First-principles data

Within DFT-PBEsol, Al6GaP8Sc in P3m1, No. 156 is found to have a formation energy from the elements of -0.57 eV/atom.

AuH2LiS2 in Pm, No. 6 (at 12 GPa) was studied in DFT-HSE06, where its calculated minimum direct band gap equals 2.011 eV.

Within PET-OMat-S (machine-learned potential), C3SiTaTi5 in P3m1, No. 156 is found to have a formation energy from the elements of -0.54 eV/atom.

O5SbSrV in P-1, No. 2 ((100) plane strained biaxially by -3%, remaining dimensions unchanged) was studied in DFT-PBEsol, where its calculated band-gap energy equals 1.84 eV.

Within GAM, GaSb2Se in R3m, No. 160 (sheared by +5.4% between the [0001] and [11-20] axes) is found to have a near-Fermi-level density of states (DOS, window half-width ≈ 0.2 eV) of 0.394 states/eV per atom and a mean magnitude of the group velocity on the Fermi surface of 5.516 10⁵ m/s.

Within Stillinger-Weber (force field), Hg4Se2Te3Zn in R3m, No. 160 (sheared by +1.5% between the [0001] and [1-100] axes) is found to have a total energy per atom referenced to zero strain of 0.332 meV per atom and a shear stress component of 0.236 GPa.

C4N5Te3 in P-1, No. 2 was studied in DFT (LDA), where its near-Fermi-level density of states (DOS, window half-width ≈ 0.4 eV) equals 0.198 states/eV per atom.

As2SSc3 in P-3m1, No. 164 was studied in MS1, where its V/N equals 19.9 Å³ per atom.

Within DFT-HSE06, tetragonal SrZrO3 in I4/mcm (at 6 GPa) is found to have a CBM effective mass of 0.65 mₑ.

FeLuSi in Cmcm, No. 63 was studied in DFT-PBEsol, where its wavenumber of the lowest-lying optical phonon at the Brillouin zone centre (negative if imaginary) equals 102.9 cm⁻¹.

Al4Co2CuRu in R-3m, No. 166 was studied in MACE-MPA-0 (machine-learned potential), where its bulk elastic modulus equals 171 GPa.

Ca3In2O6 in I4/mmm, No. 139 was studied in DFT-HSE06, where its V/N equals 14.6 Å³ per atom.

Within PET-OMat-S (machine-learned potential), Zn2SbTi3O8 in R-3m is found to have a bulk elastic modulus of 129 GPa.

L21 Au2CeIn was studied in SevenNet-0 (machine-learned potential), where its V/N equals 22.7 Å³ per atom. As measured, it has a volume of 22.28 Å³/atom (diffraction).

N2NbTa in Imm2, No. 44 was studied in DFT (LDA), where its calculated band-gap energy equals 0.39 eV.

Ag2BGaSe4 in I-42m, No. 121 was studied in DFT-HSE06, where its calculated band-gap energy equals 0.96 eV.